Simulation summary

Task: estimate the SevenNet-l3i5 (machine-learned potential) result for VMo2Mn6Si3 [C2/m, no. 12].
Answer: formation energy -0.32 eV/atom

Task: estimate the AM05 result for MgCd2HgTe4 [P3m1, no. 156] (10% unlike-species pairs, P3m1 ordering) (remark: doubtful: it includes the strain energy of another functional's geometry).
Answer: formation energy -0.44 eV/atom

Task: estimate the DFT (PBEsol) result for LiFeS2 [I-42d, no. 122].
Answer: formation energy -0.73 eV/atom

Q: What does DFT-LDA give for Sc3SnP2 [P63/mmc, no. 194]?
A: The formation energy is -1.35 eV/atom.

Q: What does HSE06 hybrid DFT give for ScCrIr6 [P4/mmm, no. 123] (remark: doubtful: it includes the strain energy of another functional's geometry)?
A: The formation energy is -0.33 eV/atom.

Q: What does HSE06 hybrid DFT give for Ga2Al4As3Sb3 [P3m1, no. 156]?
A: The formation energy is -0.37 eV/atom.

Q: What does r2SCAN meta-GGA give for Mg2CdZnTe4 [Cm, no. 8] (remark: doubtful: it includes the strain energy of another functional's geometry)?
A: The formation energy is -0.79 eV/atom.

Task: estimate the PET-OMat-S (machine-learned potential) result for ScGaInBN4 [Pm, no. 6].
Answer: formation energy -0.57 eV/atom

Q: What does HSE06 hybrid DFT give for Au2Zn3Ga3 [R32]?
A: The formation energy is -0.15 eV/atom.

Q: What does optB86b-vdW give for ZrAl3-type MnPd3 (remark: not the ground state; doubtful: it includes the strain energy of another functional's geometry)?
A: The formation energy is -0.17 eV/atom.

Task: estimate the DFT (PBEsol) result for CsNa2Sb [Fm-3m, no. 225].
Answer: formation energy -0.39 eV/atom

Q: What does SevenNet-l3i5 (machine-learned potential) give for BaAuAg [C2/m, no. 12]?
A: The formation energy is -0.53 eV/atom.

Task: estimate the mBEEF result for CuCo5 [Cmmm, no. 65] (remark: doubtful: it includes the strain energy of another functional's geometry).
Answer: formation energy -0.02 eV/atom

Task: estimate the SevenNet-0 (machine-learned potential) result for Hf3Nb3Ge2Si [P-62m, no. 189].
Answer: formation energy -0.52 eV/atom

Q: What does rMS-RPBEl give for C6H8Cl2N2Pd [P2/c, no. 13] (remark: doubtful: it includes the strain energy of another functional's geometry)?
A: The formation energy is -0.15 eV/atom.

Task: estimate the optB86b-vdW result for Zr2Al3 [Cmcm, no. 63] (remark: doubtful: it includes the strain energy of another functional's geometry).
Answer: formation energy -0.47 eV/atom
Measurements on Zr2Al3 (orthorhombic Zr2Al3 type (oF40), Fdd2) find a formation enthalpy of -298 kJ/mol, or -0.6177 eV/atom (298 K, solution calorimetry in liquid Al).

Task: estimate the RPA@r2SCAN result for InGaPSb [Pmmm, no. 47] (remark: doubtful: it includes the strain energy of another functional's geometry).
Answer: formation energy 0.27 eV/atom

Q: What does DFT-LDA give for TlGaAl3O8 [Cm] (remark: doubtful: it includes the strain energy of another functional's geometry)?
A: The formation energy is -2.52 eV/atom.

Task: estimate the r2SCAN meta-GGA result for NiPt2 [Cmmm, no. 65].
Answer: formation energy -0.09 eV/atom

Q: What does DFT (PBEsol) give for SmB5C [P4mm, no. 99]?
A: The formation energy is -0.34 eV/atom.

Q: What does SevenNet-l3i5 (machine-learned potential) give for BaSrCa2As2O [I4mm, no. 107]?
A: The formation energy is -1.73 eV/atom.

Task: estimate the MACE-MPA-0 (machine-learned potential) result for Mg7Tl [P-6m2, no. 187].
Answer: formation energy -0.01 eV/atom

Task: estimate the MS-B86bl result for Nb2Pt5Al [Pmmm] (remark: doubtful: it includes the strain energy of another functional's geometry).
Answer: formation energy -0.60 eV/atom

Q: What does DFT (PBEsol) give for CsMnI3 [Pm-3m]?
A: The formation energy is -1.02 eV/atom.

Task: estimate the r2SCAN+rVV10 result for AgNi3Al4 [P4/mmm].
Answer: formation energy -0.47 eV/atom

Task: estimate the SOGGA11 result for Mg2RuPdZn [Imm2, no. 44].
Answer: formation energy -0.19 eV/atom

Task: estimate the DFT (PBEsol) result for Ni9In2GaN3 [P-3m1, no. 164].
Answer: formation energy -0.21 eV/atom

Q: What does r2SCAN meta-GGA give for Sc6Bi2P [P-62m, no. 189]?
A: The formation energy is -0.82 eV/atom.

Task: estimate the DFT (PBEsol) result for TiAu2Zn [P4/mmm].
Answer: formation energy -0.36 eV/atom

Q: What does DFT (PBEsol) give for CuPd4Se [C2/m]?
A: The formation energy is -0.10 eV/atom.

Q: What does TM give for Cu3ZnAl2 [P4/mmm] (remark: doubtful: it includes the strain energy of another functional's geometry)?
A: The formation energy is -0.16 eV/atom.

Task: estimate the DFT-LDA result for CoNiCu [I4mm, no. 107] (remark: doubtful: it includes the strain energy of another functional's geometry).
Answer: formation energy 0.08 eV/atom